Within PW91, Co2Cu [No. 140] is found to have an electronic density of states near the Fermi level (within about 0.2 eV) of 1.087 states/eV per atom, a spin polarisation of the electronic states near the Fermi level of -70.52 % and a max. atomic spin moment ms of 1.685 Bohr magnetons.
Within r²SCAN, IrRh2Sn [I4/mmm] (+1.2% uniaxial strain along [001]) is found to have an electronic density of states near the Fermi level (within about 0.2 eV) of 1.131 states/eV per atom, a mean Fermi velocity ⟨vF⟩ of 2.327 10⁵ m/s, a strain-induced change in total energy of 1.504 meV atom⁻¹ and a σ_uniaxial (tensile > 0) of 2.796 GPa.
BiTe (bismuth monotelluride) [No. 166] (+1.5% biaxial strain parallel to (0001)) was studied in GGA-PBE, where its electronic density of states near the Fermi level (within about 0.2 eV) equals 0.612 states/eV per atom.
Within PBE+D3(BJ), CuSe (cupric selenide) [No. 129] (+1.6% [110] uniaxial strain) is found to have an electronic density of states near the Fermi level (within about 0.2 eV) of 0.690 states/eV per atom, a mean Fermi velocity ⟨vF⟩ of 4.619 10⁵ m/s, a strain-induced change in total energy of 0.746 meV atom⁻¹ and a σ_uniaxial (tensile > 0) of 0.942 GPa.
InB3N3Sb [Pmm2] was studied in r²SCAN+rVV10, where its electronic density of states near the Fermi level (within about 0.2 eV) equals 0.162 states/eV per atom.
Within GGA-PBEsol, BiPb [No. 12] (-1% [100] uniaxial strain) is found to have an electronic density of states near the Fermi level (within about 0.2 eV) of 0.547 states/eV per atom.
Measurements on LaFeO3 (orthorhombic perovskite, Pnma) find an ordered moment of 3.9 μB (for Fe). Within GGA-PBE, LaFeO3 [R-3c] (spins ferromagnetic) is found to have an electronic density of states near the Fermi level (within about 0.2 eV) of 0.501 states/eV per atom, a spin polarisation of the electronic states near the Fermi level of -64.77 % and a max. atomic spin moment ms of 2.520 Bohr magnetons.
Within LDA, Br2CuHg [No. 115] is found to have an electronic density of states near the Fermi level (within about 0.2 eV) of 0.611 states/eV per atom and a mean Fermi velocity ⟨vF⟩ of 2.483 10⁵ m/s.
Within GGA-PBE, GeHfNiSi [No. 31] is found to have an electronic density of states near the Fermi level (within about 0.2 eV) of 0.314 states/eV per atom.
rutile niobium(IV) oxide [No. 136] was studied in r²SCAN, where its electronic density of states near the Fermi level (within about 0.2 eV) equals 0.492 states/eV per atom.
Within GGA-PBE, Co3NiGeSi3 [R3] (+2.25% shear strain between [11-20] and [1-100]) is found to have an electronic density of states near the Fermi level (within about 0.2 eV) of 0.400 states/eV per atom.
N3Ta2Zr [No. 189] (keeping the Ta2NbN3 lattice) was studied in r²SCAN, where its electronic density of states near the Fermi level (within about 0.2 eV) equals 0.230 states/eV per atom.
Within GGA-PBEsol, CaSb2Zn2 [No. 164] (P = 6 GPa) (remark: doubtful) is found to have an electronic density of states near the Fermi level (within about 0.2 eV) of 0.046 states/eV per atom.
Within WC, HfSe4V [No. 65] is found to have an electronic density of states near the Fermi level (within about 0.2 eV) of 0.651 states/eV per atom, a spin polarisation of the electronic states near the Fermi level of 81.85 % and a max. atomic spin moment ms of 1.253 Bohr magnetons.
Within LDA, Na3Ag2 [P4/mmm] (at 2 GPa) is found to have an electronic density of states near the Fermi level (within about 0.2 eV) of 0.265 states/eV per atom.
LaB6 [Pm-3m] (-1.5% uniaxial strain along [001]) was studied in optB88-vdW, where its electronic density of states near the Fermi level (within about 0.2 eV) equals 0.119 states/eV per atom, its strain-induced change in total energy equals 3.381 meV atom⁻¹ and its σ_uniaxial (tensile > 0) equals -7.128 GPa.
Within LDA, PdSi (palladium monosilicide) [No. 198] is found to have an electronic density of states near the Fermi level (within about 0.2 eV) of 0.324 states/eV per atom.
β′-AgZn [Pm-3m] was studied in MS2, where its electronic density of states near the Fermi level (within about 0.2 eV) equals 0.234 states/eV per atom and its mean Fermi velocity ⟨vF⟩ equals 15.14 10⁵ m/s.
SnTe4W [No. 187] was studied in vdW-DF-cx, where its electronic density of states near the Fermi level (within about 0.2 eV) equals 0.425 states/eV per atom.
Hf4CN2 [I-4m2] was studied in GGA-PBEsol, where its electronic density of states near the Fermi level (within about 0.2 eV) equals 0.561 states/eV per atom.
Within LDA (VWN), B2CoNi [No. 11] (-0.5% [100] uniaxial strain) is found to have an electronic density of states near the Fermi level (within about 0.2 eV) of 0.491 states/eV per atom.
In experiments on Ag (Fm-3m), the shear modulus is 27 GPa (approximate), the Young's modulus is 75 GPa (fcc), the C11 is 124 GPa (single crystal, 300 K) and the C12 is 90.7 GPa (fcc, single crystal, 298 K, adiabatic). 3C-metallic silver was studied in GGA-PBEsol, where its electronic density of states near the Fermi level (within about 0.2 eV) equals 0.263 states/eV per atom, its mean Fermi velocity ⟨vF⟩ equals 14.21 10⁵ m/s, its VRH shear modulus G equals 34.82 GPa, its VRH-averaged elastic modulus E equals 95.14 GPa, its elastic stiffness constant C11 equals 143.0 GPa and its elastic stiffness constant C12 equals 106.0 GPa.
TiNbSiGe [Pmm2] (-1% biaxial strain in the (001) plane) was studied in GGA-PBE, where its electronic density of states near the Fermi level (within about 0.2 eV) equals 0.539 states/eV per atom, its strain-induced change in total energy equals 3.298 meV atom⁻¹ and its mean biaxial stress (tension positive) equals -3.367 GPa.
CoFeNi3Pt3 [No. 115] was studied in RPBE, where its electronic density of states near the Fermi level (within about 0.2 eV) equals 1.148 states/eV per atom, its spin polarisation of the electronic states near the Fermi level equals -71.99 % and its max. atomic spin moment ms equals 3.124 Bohr magnetons.